DFT results

Compound  Symmetry  Case  Functional  Remark  Result  expt.
tetragonal K2SrH2Br2  P4/mmm  -  HSE03  -  calculated minimum vertical band gap 3.804 eV  -
monoclinic indium gallium aluminum phosphide (In2GaAlP4)  Cm  -  PBEsol  doubtful  static k value 12.8  -
orthorhombic In2B3As5  Imm2  -  PET-OMAD-S (machine-learned potential)  -  bulk modulus B0 89 GPa  -
monoclinic Nb2W5 intermetallic  C2/m  -  PBEsol  -  ΔHf -0.07 eV/atom  -
ScAl3N4  P-43m  -  LAK  -  mean atomic volume 11.5 Å³ per atom  -
B2 nickel monoaluminide  -  -1.6% (111) biaxial strain  PET-OMat-S (machine-learned potential)  -  ΔE vs. the undeformed cell 7.138 meV per atom; average of the two in-plane principal stresses (tension taken as positive) -6.089 GPa  -
NiAs-type VP  P63/mmc  -  MACE-MPA-0 (machine-learned potential)  -  ΔHf -0.82 eV/atom  formation enthalpy = -255.2 kJ/mol (298 K)
rhombohedral gold indium oxide (AuInO2)  R-3m  -  r2SCAN+rVV10  -  VRH shear modulus G 33.99 GPa; Hill-averaged Young's modulus 94.58 GPa; second-order elastic constant C11 187.2 GPa; second-order elastic constant C12 88.11 GPa; second-order elastic constant C13 118.4 GPa  -
wurtzite cadmium(II) selenide  -  -  LAK  -  energy difference ΔE with respect to the zincblende phase 0.55 meV per atom  -
norsethite BaMgC2O6  R-3m  geometry optimized from trigonal R32  PBE  -  calculated minimum vertical band gap 4.155 eV  -
hcp elemental magnesium  -  -  PBE  -  minimum optical phonon frequency ω_min at the Γ point (imaginary modes negative) 159.4 cm^-1  -
rhombohedral scandium sesquioxide (Sc2O3)  R-3c  -  rigid-ion Morse (force field)  -  mean atomic volume 11.7 Å³ per atom  Sc2O3 (Ia-3): volume = 11.92 Å³/atom (diffraction)